First-principles data

BaPb intermetallic in Cmcm, +1.6% biaxial strain in the (001) plane, other dimensions held / DFT-PBEsol / average nearest-neighbor distance: 3.398 angstrom / distance from lead to the closest atom in its first coordination shell: 3.118 angstrom / maximum distance from Pb to its first-shell neighbors: 3.118 angstrom
wurtzite CuCl in P6_3mc, +1.6% uniaxial strain along [1-100] / GFN1-xTB (tight binding) (remark: without LO-TO splitting) / top zone-centre optical mode: 254 cm^-1; vs lab value: unstrained CuCl (F-43m): highest zone-centre phonon = 173 cm⁻¹ (single crystal, 80 K, Raman)
SrCaTa2O6 in Amm2 / SevenNet-0 (machine-learned potential) / ΔHf: -2.8 eV atom⁻¹
magnesium zinc gallium oxide (MgZnGa4O8) in F-43m / DFT (LDA) / hole eff. mass (directional harmonic avg.): 2.157 m_0
Li8GeO6 in P6_3cm / DFT (r2SCAN) / incompressibility: 82 GPa
beta-Y2Si2O7, +1% uniaxial strain along [010] / DFT-PBE (remark: without LO-TO splitting) / top zone-centre optical mode: 1045 cm^-1
tantalum vanadium nitride (TaVN2) in P-6 / DFT-PBE / atomic volume: 11 Å³ per atom
barium strontium titanium oxide (Ba2SrTi3O9) in Amm2, +1.2% biaxial strain in the (001) plane / DFT-PBEsol / a-axis length: 3.982 angstrom / unit-cell parameter b: 5.686 angstrom / cell length c: 16.78 angstrom / mass density: 5.682 g/cm^3 / average nearest-neighbor distance: 2.066 angstrom / distance from strontium to the closest atom in its first coordination shell: 2.621 angstrom